{"compound": "SrAl2PbO6", "space_group": "P4/mmm", "system": "external pressure of 16 GPa", "method": "PET-OMAD-S (machine-learned potential)", "volume [Å³/atom]": 9.8}
{"compound": "Mo3ScN", "space_group": "Pm-3m", "system": "external pressure of 1.5 GPa", "method": "DFT-PBEsol", "volume [Å³/atom]": 14.2}
{"compound": "LuScF6", "space_group": "P-3m1", "method": "DFT-PBEsol", "volume [Å³/atom]": 12.7}
{"compound": "LiSi2", "space_group": "P-3m1", "method": "RPBE", "volume [Å³/atom]": 19.1}
{"compound": "InGa2AlSe6", "space_group": "Cm", "method": "PBE+D3", "volume [Å³/atom]": 23.9}
{"compound": "ScPb2SbO6", "space_group": "Imm2", "method": "MACE-MPA-0+D3(BJ) (machine-learned potential)", "volume [Å³/atom]": 13.7}
{"compound": "BeSc2P2S", "space_group": "P-6m2", "method": "PET-MAD-S 1.6+D3(BJ) (machine-learned potential)", "volume [Å³/atom]": 21.0}
{"compound": "ordered GaP0.6As0.4", "space_group": "R3m", "method": "DFT-PBEsol", "volume [Å³/atom]": 21.1}
{"compound": "ZrHfO4", "space_group": "Pnc2", "method": "DFT-PBE", "volume [Å³/atom]": 12.5}
{"compound": "WS3", "space_group": "Pm-3m", "method": "TPSS", "volume [Å³/atom]": 25.6}
{"compound": "HfNbSi2O8", "space_group": "P2", "method": "DFT-PBE", "volume [Å³/atom]": 11.1}
{"compound": "YLuV2O8", "space_group": "I-4m2", "system": "+1% biaxial strain in the (001) plane", "method": "DFT-PBE", "volume [Å³/atom]": 13.4}
{"compound": "CdMn2O3", "space_group": "C2/m", "system": "AFM, alternating (010) planes", "method": "DFT-PBEsol", "volume [Å³/atom]": 11.4}
{"compound": "ordered Hf0.5Zr0.5Se2", "space_group": "I-4m2", "system": "external pressure of 4.5 GPa", "method": "MS2", "volume [Å³/atom]": 23.8}
{"compound": "ordered InSe0.625S0.375", "space_group": "Pm", "method": "PET-OMat-S+D3(BJ) (machine-learned potential)", "volume [Å³/atom]": 28.3}
{"compound": "InB7N8", "space_group": "Amm2", "system": "external pressure of 2 GPa", "method": "rev-vdW-DF2", "volume [Å³/atom]": 9.3}
{"compound": "Nb4SbAsBi2", "space_group": "Pc", "method": "DFT-PBEsol", "volume [Å³/atom]": 20.7}
{"compound": "K2SnGeCl6", "space_group": "P4/mmm", "method": "PET-MAD-S 1.6 (machine-learned potential)", "volume [Å³/atom]": 31.0}
{"compound": "TiTa", "space_group": "Pmm2", "method": "DFT-PBEsol", "volume [Å³/atom]": 17.1}
{"compound": "ordered Mg0.5Zn0.5O", "space_group": "R3m", "system": "external pressure of 2 GPa", "method": "DFT-PBEsol", "volume [Å³/atom]": 11.7}
{"compound": "Mg2Cd2Zn3O7", "space_group": "R3m", "system": "under biaxial strain of +2.4% in the (0001) plane", "method": "SevenNet-0 (machine-learned potential)", "volume [Å³/atom]": 14.0}
{"compound": "3C-SiC", "system": "under uniaxial strain of +3% in the [110] direction", "method": "PET-MAD-S 1.6 (machine-learned potential)", "volume [Å³/atom]": 10.6, "experimental value": "unstrained SiC (F-43m): volume 10.35 Å³/atom (diffraction)"}
{"compound": "In2MnFeO6", "space_group": "P2_1/c", "method": "PBE+U", "volume [Å³/atom]": 11.4}
{"compound": "HfZr2SiN4", "space_group": "Pmm2", "method": "SevenNet-l3i5 (machine-learned potential)", "volume [Å³/atom]": 11.3}
{"compound": "Ge5Si", "space_group": "P3m1", "method": "DFT-PBEsol", "volume [Å³/atom]": 22.4}
{"compound": "AlTaO4", "space_group": "R-3m", "method": "DFT-PBE", "volume [Å³/atom]": 9.7, "experimental value": "AlTaO4 (C2/m): volume 11.73 Å³/atom (diffraction)"}
{"compound": "HfWVC3", "space_group": "P-3m1", "system": "at 5 GPa", "method": "DFT-PBE", "volume [Å³/atom]": 10.4}
{"compound": "zincblende GaSb", "method": "DFT-PBE", "volume [Å³/atom]": 30.4}
{"compound": "rocksalt YSb", "space_group": "Fm-3m", "system": "external pressure of 4.5 GPa", "method": "DFT-PBE", "volume [Å³/atom]": 27.9, "experimental value": "YSb (Fm-3m) at ambient pressure: volume 29.28 Å³/atom (diffraction)"}
{"compound": "tetragonal BaTiO3", "system": "external pressure of 2.5 GPa", "method": "DFT-PBE", "volume [Å³/atom]": 13.2, "experimental value": "BaTiO3 (P4mm) at ambient pressure: volume 12.86 Å³/atom (diffraction)"}
{"compound": "brownmillerite Sr2In2O5", "space_group": "Ima2", "method": "DFT-r2SCAN", "volume [Å³/atom]": 15.7, "experimental value": "volume 15.46 Å³/atom (diffraction)"}
{"compound": "ordered Si0.5Ge0.25Sn0.25", "space_group": "R3m", "system": "under uniaxial strain of -0.5% in the [0001] direction", "method": "PET-MAD-S 1.6 (machine-learned potential)", "volume [Å³/atom]": 24.1}